Calculated properties

- 2H-WS2 (P63/mmc), Ta substituting for W, 1 in 8: r2SCAN+D3(BJ) lattice parameter along the a axis 3.195 angstrom, unit-cell parameter c 12.24 angstrom, avg. dopant–NN distance (6 neighbors) 2.432 angstrom, relative change in volume per atom 0.424 %
- B2 NiAl (Pm-3m): PBE lattice parameter along the a axis 2.892 angstrom, calculated density 5.882 g/cm3, mean nearest-neighbor separation 2.504 angstrom, minimum interatomic distance 2.504 angstrom; vs experiment: a = 2.86 Å (CsCl type), density 5.9 g/cm³ (298 K)
- Pt$_3$Se$_4$Te$_2$ (P3m1): PBE+D3(BJ) lattice parameter along the a axis 3.876 angstrom, unit-cell parameter c 14.62 angstrom, calculated density 10.09 g/cm3, mean nearest-neighbor separation 2.583 angstrom, average layer spacing d$_{avg}$ 14.62 angstrom
- AlInSb$_2$ (Cm), substitutional Hf impurity at the In site (Hf$_{\mathrm{In}}$) (site 1 of 2), 25% Hf-doped: PBEsol lattice parameter along the a axis 14.86 angstrom, b-axis lattice constant 4.469 angstrom, unit-cell parameter c 7.803 angstrom, avg. dopant–NN distance (4 neighbors) 2.782 angstrom, relative change in volume per atom 0.283 %
- M-type TaLuO$_4$ (C2/c), substitutional Sr impurity at the Lu site (Sr$_{\mathrm{Lu}}$), sublattice concentration 1/4: PBE lattice parameter along the a axis 7.101 angstrom, b-axis lattice constant 11.02 angstrom, unit-cell parameter c 5.104 angstrom, avg. dopant–NN distance (8 neighbors) 2.506 angstrom, relative change in volume per atom 4.506 %
- PbSb2O6-type CaSb$_2$O$_6$, substitutional N impurity at the O site (N$_{\mathrm{O}}$), 2.08% N-doped: r2SCAN lattice parameter along the a axis 5.263 angstrom, unit-cell parameter c 5.034 angstrom, avg. dopant–NN distance (2 neighbors) 2.068 angstrom, relative change in volume per atom 0.279 %
- Ba2ZrSnO6 (P4/mmm), Sc substituting for Zr, 1 in 4: PBE lattice parameter along the a axis 4.223 angstrom, unit-cell parameter c 8.377 angstrom, avg. dopant–NN distance (6 neighbors) 2.131 angstrom, relative change in volume per atom -0.004 %
- ZrTiN2 (R-3m): PBEsol lattice parameter along the a axis 3.103 angstrom, unit-cell parameter c 30.41 angstrom
- Ga$_2$In$_2$S$_3$Se (P3m1), substitutional Br impurity at the S site (Br$_{\mathrm{S}}$) (site 3 of 3), sublattice concentration 1/12: PBE+D3(BJ) lattice parameter along the a axis 3.781 angstrom, unit-cell parameter c 16.09 angstrom, avg. dopant–NN distance (3 neighbors) 2.784 angstrom, relative change in volume per atom 0.956 %
- TaNbO5 (Pm), H substituting for O (next to 2 Ta), 1 in 20: r2SCAN lattice parameter along the a axis 3.826 angstrom, b-axis lattice constant 3.850 angstrom, unit-cell parameter c 6.799 angstrom, avg. dopant–NN distance (2 neighbors) 1.959 angstrom, relative change in volume per atom -0.533 %
- ZrTiNbN3 (Imm2): r2SCAN lattice parameter along the a axis 3.114 angstrom, b-axis lattice constant 4.421 angstrom, unit-cell parameter c 9.427 angstrom, calculated density 7.012 g/cm3, mean nearest-neighbor separation 2.174 angstrom, minimum interatomic distance 2.120 angstrom
- Ni$_3$CoSiGe$_3$ (Pm): r2SCAN lattice parameter along the a axis 5.230 angstrom, b-axis lattice constant 3.371 angstrom, unit-cell parameter c 5.820 angstrom
- Sn2CSi (P3m1), N substituting for C, 25% N: PBE lattice parameter along the a axis 3.940 angstrom, unit-cell parameter c 6.557 angstrom, avg. dopant–NN distance (4 neighbors) 2.335 angstrom, relative change in volume per atom 0.675 %
- NaBiH6 (R-3), under -1.5% of biaxial strain in the (0001) plane: PBE lattice parameter along the a axis 5.008 angstrom, unit-cell parameter c 14.85 angstrom
- TaNb2N3 (P-6m2), Mo substituting for Ta, 1 in 4: PBEsol lattice parameter along the a axis 2.926 angstrom, unit-cell parameter c 8.561 angstrom, avg. dopant–NN distance (6 neighbors) 2.197 angstrom, relative change in volume per atom -0.658 %
- Ga$_2$In$_4$P$_3$As$_3$ (P3m1), substitutional Se impurity at the P site (Se$_{\mathrm{P}}$) (site 1 of 3), 11.1% Se-doped: PBEsol lattice parameter along the a axis 4.164 angstrom, unit-cell parameter c 20.24 angstrom, avg. dopant–NN distance (4 neighbors) 2.680 angstrom, relative change in volume per atom 1.450 %
- SnSiO$_4$ (C2): PBE lattice parameter along the a axis 13.26 angstrom, b-axis lattice constant 5.084 angstrom, unit-cell parameter c 9.236 angstrom, calculated density 3.002 g/cm3, mean nearest-neighbor separation 1.745 angstrom, β (conventional cell) 131.5 °
- Pb$_2$SeS, 2D form: PBE lattice parameter along the a axis 4.005 angstrom, mean nearest-neighbor separation 2.723 angstrom, thickness d from the bottommost to the topmost atom 1.583 angstrom, mean bond length at the Se site for 3-fold coordination 2.810 angstrom, mean bond length at the S site for 3-fold coordination 2.699 angstrom
- ZnMgSe$_2$ (P6$_3$mc): PBEsol lattice parameter along the a axis 4.083 angstrom, unit-cell parameter c 13.43 angstrom
- Ni$_3$CoSi$_8$ (Pm-3m): PBE lattice parameter along the a axis 5.404 angstrom
- MoWSTe$_3$ (P3m1): rev-vdW-DF2 lattice parameter along the a axis 3.441 angstrom, unit-cell parameter c 13.61 angstrom
- WHfO$_5$ (Pm), substitutional N impurity at the O site (N$_{\mathrm{O}}$) (site 5 of 5), sublattice concentration 1/20: r2SCAN lattice parameter along the a axis 3.856 angstrom, b-axis lattice constant 3.793 angstrom, unit-cell parameter c 6.618 angstrom, average distance from the impurity site to its closest neighbour 1.770 angstrom, relative change in volume per atom 0.875 %
- SiO2 (R32), C substituting for Si, 1 in 9: PBE lattice parameter along the a axis 7.837 angstrom, unit-cell parameter c 7.657 angstrom, avg. dopant–NN distance (4 neighbors) 1.399 angstrom, relative change in volume per atom -7.176 %
- GaScN$_2$ (R-3m), substitutional Zn impurity at the Ga site (Zn$_{\mathrm{Ga}}$), +1% biaxial strain in the (0001) plane (cubic {111}), 1 in 7 substituted: PBE lattice parameter along the a axis 3.173 angstrom, unit-cell parameter c 14.87 angstrom, avg. dopant–NN distance (6 neighbors) 2.252 angstrom, relative change in volume per atom -0.084 %
- CdI2-type CoO$_2$: PBE+D3(BJ) lattice parameter along the a axis 2.815 angstrom, mean nearest-neighbor separation 1.876 angstrom; vs experiment: a = 2.82, c = 4.238 Å (X-ray powder diffraction)
- BP (P6$_3$/mmc): rVV10 lattice parameter along the a axis 3.219 angstrom, unit-cell parameter c 7.401 angstrom, calculated density 2.090 g/cm3, mean nearest-neighbor separation 1.858 angstrom, average layer spacing d$_{avg}$ 3.701 angstrom; vs experiment: BP (cubic, F-43m): density 2.97 g/cm³ (theoretical density)
- Ni$_2$MnMg$_3$ (Fd-3m), substitutional Cr impurity at the Mn site (Cr$_{\mathrm{Mn}}$), sublattice concentration 1/4: PBEsol lattice parameter along the a axis 11.33 angstrom, avg. dopant–NN distance (6 neighbors) 2.411 angstrom, relative change in volume per atom 0.057 %
- SnSSe, 2D form: PBE lattice parameter along the a axis 3.789 angstrom, b-axis lattice constant 6.545 angstrom, thickness d from the bottommost to the topmost atom 3.254 angstrom
- ZnLiP (F-43m), substitutional Pb impurity at the Li site (Pb$_{\mathrm{Li}}$), sublattice concentration 1/16: PBEsol lattice parameter along the a axis 5.759 angstrom, avg. dopant–NN distance (4 neighbors) 2.708 angstrom, relative change in volume per atom 3.870 %
- HgCd$_3$STe$_3$ (P3m1), substitutional P impurity at the Te site (P$_{\mathrm{Te}}$) (next to 4 Cd), 16.7% P-doped: PBEsol lattice parameter along the a axis 4.396 angstrom, unit-cell parameter c 14.58 angstrom, avg. dopant–NN distance (4 neighbors) 2.559 angstrom, relative change in volume per atom -4.267 %
- tetragonal perovskite TiPbO$_3$, substitutional Cl impurity at the O site (Cl$_{\mathrm{O}}$) (next to 1 Ti), 8.33% Cl-doped: PBEsol lattice parameter along the a axis 3.891 angstrom, unit-cell parameter c 4.542 angstrom, average distance from the impurity site to its closest neighbour 2.376 angstrom, relative change in volume per atom 9.246 %
- HgK$_2$O$_2$ (I4/mmm): PBEsol lattice parameter along the a axis 3.892 angstrom, unit-cell parameter c 13.95 angstrom, calculated density 4.886 g/cm3, mean nearest-neighbor separation 2.239 angstrom, mean bond length at the K site for 5-fold coordination 2.749 angstrom; vs experiment: a = 3.928, c = 13.88 Å (diffraction)